DFT results

Measurements on unstrained Li2O (Fm-3m) find an electronic permittivity of 2.68 (infrared reflectivity) and a refractive index of 1.644 (at 589 nm, handbook value). DFT-r2SCAN predicts that antifluorite Li2O (+1.6% (110) biaxial strain) has a lowest optical phonon at the zone centre (negative if imaginary) of 417.9 cm⁻¹, a mean electronic relative permittivity of 2.741 and a long-wavelength refractive index (mean over directions) of 1.656. In the lab, Ca3GeO (Imma) shows a band gap of 0.8 eV (powder, diffuse reflectance). DFT (LDA) gives cubic antiperovskite Ca3GeO in Pm-3m a calculated band gap of 0.00 eV.